Simulation summary

Calculations on BiIn3O6 (space group R3) (-1.2% biaxial strain in the (11-20) plane) with PBE yield a length of lattice vector c of 14.81 Å, a density ρ of 7.729 g cm⁻³, an average nearest-neighbor distance ⟨d_NN⟩ of 2.177 Å, a shortest Bi–neighbor distance in the first coordination shell of 2.320 Å, a distance from Bi to its farthest first-shell neighbor of 2.464 Å and a strain perpendicular to the (11-20) plane of 1.139 %.

Calculations on layered hexagonal AlN (started as P63/mmc) with r2SCAN (remark: doubtful) yield a length of lattice vector c of 4.160 Å.

Calculations on PbCl2 (space group Cmce) with rev-vdW-DF2 (remark: doubtful) yield a length of lattice vector c of 11.67 Å.

Calculations on PtAuHg2Ge2 (space group R-3m) with PBE (remark: doubtful) yield a length of lattice vector c of 24.48 Å.

Calculations on MoRu (space group P-6m2) (-1% uniaxial strain along [11-20]) with PBEsol yield a length of lattice vector c of 4.408 Å, a density ρ of 11.47 g cm⁻³, an average nearest-neighbor distance ⟨d_NN⟩ of 2.710 Å, a shortest Mo–neighbor distance in the first coordination shell of 2.710 Å, a distance from Mo to its farthest first-shell neighbor of 2.744 Å and a ⟨ε_⊥⟩ of 0.321 %.

With r2SCAN, we obtain for ordered ZnSn0.5Si0.5O3 (space group R3) (+3% biaxial strain in the (11-20) plane) a length of lattice vector c of 13.66 Å, a density ρ of 6.082 g cm⁻³, an average nearest-neighbor distance ⟨d_NN⟩ of 1.875 Å, a shortest Sn–neighbor distance in the first coordination shell of 2.036 Å, a distance from Sn to its farthest first-shell neighbor of 2.178 Å and a strain perpendicular to the (11-20) plane of -2.266 %.

Calculations on ordered CoGa0.5Al0.5 (space group P4/mmm) (+0.8% biaxial strain in the (100) plane) with PBE yield a length of lattice vector c of 5.763 Å, a density ρ of 7.512 g cm⁻³, an average nearest-neighbor distance ⟨d_NN⟩ of 2.487 Å, a shortest Co–neighbor distance in the first coordination shell of 2.486 Å, a distance from Co to its farthest first-shell neighbor of 2.491 Å and a strain perpendicular to the (100) plane of -0.838 %.

Experiment gives HgTe (zincblende, F-43m) a density of 8.12 g/cm³ (300 K). Calculations on cinnabar-type HgTe with PBE yield a length of lattice vector c of 10.41 Å, a density ρ of 8.076 g cm⁻³, an average nearest-neighbor distance ⟨d_NN⟩ of 2.744 Å and a closest interatomic contact involving mercury of 2.744 Å.

With PBE, we obtain for ordered Hf0.5Zr0.5GeO4 (space group I-4) (-0.5% uniaxial strain along [110]) a length of lattice vector c of 10.66 Å, a density ρ of 7.066 g cm⁻³, an average nearest-neighbor distance ⟨d_NN⟩ of 1.851 Å, a shortest Zr–neighbor distance in the first coordination shell of 2.143 Å, a distance from Zr to its farthest first-shell neighbor of 2.294 Å and a ⟨ε_⊥⟩ of 0.167 %.

With PBE, we obtain for InAlO3 (space group R3m) (-0.75% biaxial strain in the (10-10) plane) a length of lattice vector c of 18.01 Å, a density ρ of 5.649 g cm⁻³, an average nearest-neighbor distance ⟨d_NN⟩ of 1.949 Å, a shortest Al–neighbor distance in the first coordination shell of 1.888 Å, a distance from Al to its farthest first-shell neighbor of 1.899 Å and a strain perpendicular to the (10-10) plane of 0.702 %.

Calculations on In2GaSb3 (space group P3m1) (+3% biaxial strain in the (10-10) plane) with PBEsol yield a length of lattice vector c of 11.41 Å, a density ρ of 5.430 g cm⁻³, an average nearest-neighbor distance ⟨d_NN⟩ of 2.761 Å, a shortest Sb–neighbor distance in the first coordination shell of 2.703 Å, a distance from Sb to its farthest first-shell neighbor of 2.880 Å and a strain perpendicular to the (10-10) plane of -2.142 %.

Experiment gives unstrained LiNbO3 (R3c) a density of 4.63 g/cm³ (single crystal). Experiment gives unstrained LiNbO3 (ferroelectric rhombohedral, R3c) a = 5.149, c = 13.862 Å (hexagonal setting, X-ray powder diffraction). With PBEsol, we obtain for ferroelectric LiNbO3 (space group R3c) (+2.4% biaxial strain in the (10-10) plane) a length of lattice vector c of 14.15 Å, a density ρ of 4.521 g cm⁻³, an average nearest-neighbor distance ⟨d_NN⟩ of 1.918 Å, a shortest O–neighbor distance in the first coordination shell of 1.868 Å, a distance from O to its farthest first-shell neighbor of 2.302 Å and a strain perpendicular to the (10-10) plane of -1.432 %.

In the lab, unstrained Mg3As2 (cubic, Ia-3) shows a density of 3.148 g/cm³ (298 K). In the lab, unstrained Mg3As2 (hexagonal high-temperature modification, P-3m1) shows a = 4.26, c = 6.738 Å. Calculations on trigonal Mg3As2 (-1% biaxial strain in the (10-10) plane) with PBEsol yield a length of lattice vector c of 6.611 Å, a density ρ of 3.560 g cm⁻³, an average nearest-neighbor distance ⟨d_NN⟩ of 2.654 Å, a shortest Mg–neighbor distance in the first coordination shell of 2.602 Å, a distance from Mg to its farthest first-shell neighbor of 2.930 Å and a strain perpendicular to the (10-10) plane of 0.908 %.

With PBEsol, we obtain for GaAl2N3 (space group P-3m1) (+1.2% biaxial strain in the (10-10) plane) a length of lattice vector c of 7.202 Å, a density ρ of 5.197 g cm⁻³, an average nearest-neighbor distance ⟨d_NN⟩ of 2.037 Å, a shortest Ga–neighbor distance in the first coordination shell of 2.083 Å, a distance from Ga to its farthest first-shell neighbor of 2.114 Å and a strain perpendicular to the (10-10) plane of -0.486 %.

With PBE, we obtain for Li4NbO4 (space group I4/m) (+1.5% uniaxial strain along [100]) a length of lattice vector c of 3.284 Å, a density ρ of 3.121 g cm⁻³, an average nearest-neighbor distance ⟨d_NN⟩ of 1.948 Å, a shortest O–neighbor distance in the first coordination shell of 1.943 Å, a distance from O to its farthest first-shell neighbor of 2.090 Å and a ⟨ε_⊥⟩ of -0.489 %.

Calculations on ordered W0.75Mo0.25Fe2 (space group P3m1) (-2% biaxial strain in the (10-10) plane) with PBE (remark: doubtful) yield a length of lattice vector c of 7.623 Å, a density ρ of 12.71 g cm⁻³, an average nearest-neighbor distance ⟨d_NN⟩ of 2.407 Å, a shortest Fe–neighbor distance in the first coordination shell of 2.226 Å, a distance from Fe to its farthest first-shell neighbor of 2.405 Å and a strain perpendicular to the (10-10) plane of 1.495 %.